Debye temperature, by material and method

### CsCl-type ScPt
| source | value | notes |
|---|---|---|
| GGA-PBEsol | 255.3 K | calculated |
| rev-vdW-DF2 | 255.6 K | calculated |
| DFT-LDA | 255.1 K | calculated |
| lab | 227 K | CsCl type, calorimetric, extrapolated to 0 K |

### BaCo2P2 (I4/mmm)
| source | value | notes |
|---|---|---|
| r²SCAN | 383 K | calculated |
| lab | 354 K | calorimetric, T³ term of the low-temperature heat capacity |
| lab | 359 K | ThCr2Si2-type tetragonal, ceramic, calorimetric, relaxation calorimetry |

### γ-Mg2SiO4
| source | value | notes |
|---|---|---|
| rigid-ion Morse (force field) | 832 K | calculated |
| r²SCAN | 940 K | calculated |
| GGA-PBEsol | 905.5 K | calculated |
| lab | 1019 K | spinel (γ), 350 to 700 K, calorimetric, mean over 350-700 K, from heat capacity |
| lab | 904 K | spinel, 298 K, from elastic constants, from room-temperature elastic moduli |

### half-Heusler LuPtBi (F-43m)
| source | value | notes |
|---|---|---|
| GGA-PBE | 201.5 K | calculated |
| DFT-LDA | 217 K | calculated |
| HSE | 223 K | calculated |
| lab | 190 K | cubic half-Heusler, calorimetric, specific heat |